DFT results

- Pt3NiSi4 in Pm, +3% biaxial strain in the (001) plane: r²SCAN calculated bandgap energy 0.00 eV
- ZrHfNbN$_{3}$ in No. 44: GGA-PBEsol calculated bandgap energy 0.00 eV
- KNbO3 in P4mm: WC calculated bandgap energy 1.52 eV
- cubic strontium titanate: GW (G0W0 from PBE) (remark: doubtful: the step to a band edge, which was taken from another method's bands, may not hold here) calculated bandgap energy 3.20 eV [measured: band gap 3.2 eV (298 K)]
- BaSc2ZrO6 in I-42m: GGA-PBEsol calculated bandgap energy 2.99 eV
- cubic boron arsenide in No. 216: GW (G0W0 from PBE) calculated bandgap energy 1.74 eV [measured: band gap 1.82 eV (cubic (zinc blende), single crystal, 300 K, UV-visible absorption)]
- SbGa2BN4 in Cm, at 5 GPa: GGA-PBE calculated bandgap energy 0.00 eV
- La$_{2}$InPbSi$_{2}$ in No. 44: optB88-vdW calculated bandgap energy 0.00 eV
- Al$_{2}$SiO$_{5}$ in No. 15: PBE0 calculated bandgap energy 8.07 eV [measured: Al2SiO5 (Pnma): band gap 9.1 eV (single crystal, XPS valence edge plus core-level electron energy loss onset)]
- KRbSn$_{2}$O$_{3}$ in No. 166, under biaxial strain of -0.8% in the (0001) plane: HSE06@PBE calculated bandgap energy 1.50 eV
- KSn2AsBr2 in P-6m2: rev-vdW-DF2 calculated bandgap energy 0.00 eV
- PtIrGeSi in No. 31, -1% strain applied along the [010] axis: GGA-PBE calculated bandgap energy 0.00 eV
- Ge$_{2}$SbAlTe$_{5}$ in No. 156, P3m1 ordering, 30% unlike pairs: HSE calculated bandgap energy 0.00 eV
- Zr$_{3}$Al in No. 223, same cell size and shape as Nb$_{3}$Al: r²SCAN calculated bandgap energy 0.00 eV [measured: unstrained Zr3Al (Pm-3m): band gap 0 eV (a metal, no gap)]
- NiMn$_{2}$Se$_{4}$ in No. 227: WC (remark: doubtful) calculated bandgap energy 0.00 eV
- sodium lanthanum titanate in No. 121, under biaxial strain of +2.4% in the (100) plane: GGA-PBE calculated bandgap energy 1.95 eV
- AgP2 in P21/c, +3% shear strain between [001] and [010]: LAK calculated bandgap energy 1.06 eV
- Ga$_{2}$AlP$_{3}$ in No. 119: HSE06@PBE calculated bandgap energy 2.26 eV
- WNb$_{3}$ in No. 123, under biaxial strain of -0.8% in the (100) plane: PW91 calculated bandgap energy 0.00 eV
- Ba$_{2}$ZnSO$_{6}$ in No. 225: HSE calculated bandgap energy 1.17 eV
- HfTi$_{2}$GeO$_{8}$ in No. 47: r²SCAN+rVV10 calculated bandgap energy 1.76 eV
- Zn$_{2}$STe in No. 156, under biaxial strain of -2.25% in the (11$\bar{2}$0) plane, other dimensions fixed: HSE06@PBE calculated bandgap energy 1.11 eV [measured: unstrained ZnS0.5Te0.5 (alloy): band gap 2.36 eV]
- titanium orthosilicate in No. 3, under biaxial strain of +3.6% in the (001) plane, other dimensions fixed: r²SCANh calculated bandgap energy 4.78 eV
- AuGaSe2 in P3m1: HSE calculated bandgap energy 0.00 eV